compound; space group; case; measured; method; remark; result
Ru3Rh4Co7; P3m1; Mn substituting for Co (site 1 of 7), 14.3% Mn; -; DFT-PBEsol; -; "lattice constant a 2.612 Å; lattice constant c 28.47 Å; mean distance from the doped site to its 12 nearest neighbours 2.495 Å; change in volume per atom -0.640 %"
Ni3 Rh1; -; (100)-cut slab, about 8 Å thick ({0001} on the underlying hexagonal axes), with Fe for the outermost Ni; -; DFT (r2SCAN); -; magnetic moment 1.62 μB/atom
Se8 Sn2 Ti1 Zr1; P3m1, no. 156; Sn-site Bi (Bi_Sn) (site 2 of 2), 1 in 6; -; SCAN+rVV10; doubtful: it includes the strain energy of another functional's geometry; substitution energy 1.15 eV
N2 O1 Ta1 Y1; Pmc2_1, no. 26; neutral O-site vacancy (V_O), 40-atom cell, from the pure elements; -; DFT (r2SCAN); -; formation energy 5.65 eV
Fr2 I4 Sn1; -; (100)-cut slab, about 12 Å thick (on the ordered crystal's own axes), with Br for the outermost I; -; SCAN+rVV10; -; ionization potential 4.86 eV
Heusler MnFe2Ge; -; -; -; DFT (LDA); -; computed band gap 0.00 eV
Ge2 O1 Sc4; I4/mmm, no. 139; Ge-site Bi (Bi_Ge), 1 in 10; -; DFT (LDA); -; density of states within about 0.4 eV of the Fermi level 0.793 states/eV per atom
Lu1 Re2; P6_3/mmc, no. 194; -; -; PET-OMat-S (machine-learned potential); -; volume 18.2 Å³/atom
Ir1 Si1 Ta1; Pnma, no. 62; Ta-site Nb (Nb_Ta), 1 in 8; -; r²SCAN+SOC; -; density of states within about 0.4 eV of the Fermi level 0.283 states/eV per atom
La4 O12 Ti3; R-3, no. 148; Ti-site Bi (Bi_Ti) (site 2 of 2), 1 in 6; undoped La4 O12 Ti3 (R-3): band gap = 3.9 eV (powder, diffuse reflectance); hybrid DFT (HSE06); -; "computed widest gap near the Fermi level 1.836 eV; computed gap between filled and empty levels 1.228 eV; net spin moment of the cell 1 μB; largest spin moment on one atom 0.177 μB"
Bi3 Ga2 Sb1 Te9; Cm, no. 8; isolated sheet, 1 layer; -; HSE03; doubtful; ionization potential 5.19 eV
Co5 Fe2 Ni5; C2/m, no. 12; -; -; hybrid DFT (HSE06); -; largest spin moment on one atom 3.325 μB
NiCu3Al6; P3m1; (11-20) surface, 4.1 Å film; -; DFT-PBEsol; -; work function 4.62 eV
LaNiRuGe2; F222; -; -; hybrid DFT (HSE06); -; bulk modulus 124 GPa
Cd4 Hg2 S5 Se1; P3m1, no. 156; Hg-site Al (Al_Hg) (next to 1 S and 3 Se), 1 in 6; -; DFT-PBEsol; -; substitution energy -1.12 eV
Mg14NiSn; P-6m2; neutral Mg vacancy (next to 10 Mg and 2 Ni), 32-atom cell; -; HISS; -; density of states within about 0.4 eV of the Fermi level 0.296 states/eV per atom
BaSr4Ca4; I4/mmm; La substituting for Sr, 1 in 12; -; DFT (r2SCAN); -; substitution energy 0.52 eV
Ag2ZnSnS3Te; P1; I substituting for Te, 1 in 5; -; DFT (r2SCAN); -; substitution energy 0.05 eV
Mg1 Rh4 Sr1; F-43m, no. 216; neutral interstitial O (O_i), 24-atom cell, from the pure elements; -; hybrid DFT (HSE06); doubtful: it includes the strain energy of another functional's geometry; formation energy -1.68 eV
platinum disulfide; Pbca, no. 61; isolated sheet, 4 layers; PtS2 (1T layered, P-3m1): band gap = 1.03 eV (few layers, film, 3.8 nm, 77 K, STS); hybrid DFT (HSE06); -; computed band gap 2.21 eV
RhPd3Ge4; Pm; neutral Pd interstitial, 32-atom cell; -; DFT (LDA); -; density of states within about 0.4 eV of the Fermi level 0.282 states/eV per atom
Sr2P2O7; C2/m; (110) surface, 17.0 Å film; -; N12; doubtful: it includes the strain energy of another functional's geometry; surface energy 0.49 J/m2
Cl3 Cs1 Ga1; P-1, no. 2; -; -; PBEsol+D3(BJ); doubtful: it includes the strain energy of another functional's geometry; formation energy -1.63 eV/atom
ordered Sc0.5In0.5N (11-20) surface; P3m1, no. 156; 3.6 Å film; -; hybrid DFT (HSE06); -; ionization potential 5.10 eV